Calculated properties

B3N2P (Imm2), -1.5% biaxial strain in the (100) plane, other dimensions held by HSE12s → calculated E_gap 1.7 eV
WTi₂Zr (P4/mmm, No. 123) by hybrid DFT (HSE06) → calculated E_gap 0.0 eV
NaBaSeF (P4/nmm), on the lattice of NaBaTeF by r²SCAN+D3(BJ)-ATM → calculated E_gap 2.9 eV
BaAsPN₄ (Cc, No. 9) by hybrid DFT (HSE06) → calculated E_gap 3.8 eV
InCl2Br (C2/m), +4.5% shear strain between [010] and [001] by HSE06+D3 → calculated E_gap 4.3 eV
BaSnF₆ (barium hexafluorostannate) (R3̄, No. 148) by M06-2X → calculated E_gap 11.7 eV
K2CdZrO4 (I-4), on the lattice of K2CdTiO4 by GW (G0W0 from HSE06) → calculated E_gap 5.0 eV
Al₃PtNb₂ (Cmmm, No. 65), +2% biaxial strain in (001), no Poisson relaxation by hybrid DFT (HSE06) → calculated E_gap 0.0 eV
SiC (Pnnm) by r²SCAN50 → calculated E_gap 3.5 eV; vs experiment: SiC (4H, P63mc): band gap = 3.2 eV (300 K)
W2MoS6 (Cm), -1.2% biaxial strain in the (001) plane by DFT (r2SCAN) → calculated E_gap 1.0 eV
In₃N₂P (I4̄m2, No. 119) by N12 → calculated E_gap 0.0 eV
bct silicon (I4/mmm, No. 139), at 2 gigapascals by r²SCAN0 → calculated E_gap 1.4 eV; vs experiment: Si (Fd-3m) at ambient pressure: band gap = 1.09 eV (300 K, thermal gap)
cinnabar-type mercuric oxide by B3PW91 → calculated E_gap 3.0 eV; vs experiment: HgO (Pnma): band gap = 2.19 eV (powder, photoconductivity)
SnCu₂BeSe₃S (P1, No. 1) by GW (G0W0 from r²SCAN) → calculated E_gap 1.0 eV
Ni₂La₂Ca₄SrBa (I4/mmm, No. 139) by hybrid DFT (HSE06) → calculated E_gap 0.0 eV
SnCdSeTe (R3̄m, No. 166), with the lattice vectors of PbSnSeTe by rVV10+U → calculated E_gap 0.0 eV
AlTlCu₂S₄ (I4̄, No. 82) by GW (G0W0 from r²SCAN) → calculated E_gap 0.6 eV
NbAlMg₂O₆ (Fm3̄m, No. 225) by N12-SX → calculated E_gap 3.4 eV
cubic barium zirconate (Pm3̄m, No. 221), +2% [001] uniaxial strain by B3PW91 → calculated E_gap 4.8 eV; vs experiment: BaZrO3 (Pm-3m): optical gap = 4.76 eV (assuming an indirect gap, at an unstated temperature, from a Tauc plot of transmission, on a single crystal)
Al₃IrHf₂ (R3̄m, No. 166) by DFT (PBEsol) → calculated E_gap 0.0 eV
GaNiZr₄ (I422, No. 97) by hybrid DFT (HSE06) → calculated E_gap 0.0 eV
NaAlSe2 (C2/c), -0.8% biaxial strain in the (001) plane by hybrid DFT (HSE06) → calculated E_gap 3.6 eV
RuO2 (P42/mnm), -0.75% biaxial strain in the (001) plane by hybrid DFT (HSE06) → calculated E_gap 0.0 eV; vs experiment: unstrained RuO2 (P42/mnm): band gap = 0 eV (a metal, no gap)
NbTa₂ (I4/mmm, No. 139) by WC → calculated E_gap 0.0 eV
Pb₂Hg₃Se₅ (R3m, No. 160) by hybrid DFT (HSE06) → calculated E_gap 0.6 eV
rhombohedral bismuth selenide by LDA (VWN) → calculated E_gap 0.2 eV; vs experiment: band gap = 0.27 eV (tetradymite, 298 K)
Sn₂VI₆ (C2/m, No. 12) by PBEsol+DMFT → calculated E_gap 2.1 eV
Zn₄BeSe₅ (I4̄m2, No. 119) by hybrid DFT (HSE06) → calculated E_gap 2.8 eV
Sc₃GeTe₂ (Immm, No. 71) by WC → calculated E_gap 0.0 eV
Ag₃ScY (Cmcm, No. 63) by DFT (r2SCAN) → calculated E_gap 0.0 eV
GaYCO (R3̄m, No. 166) by DD-r²SCANH → calculated E_gap 1.8 eV
V₂BiTaO₁₀ (Amm2, No. 38), with the lattice vectors of TaNbV₂O₁₀ by GW (G0W0 from r²SCAN) → calculated E_gap 2.5 eV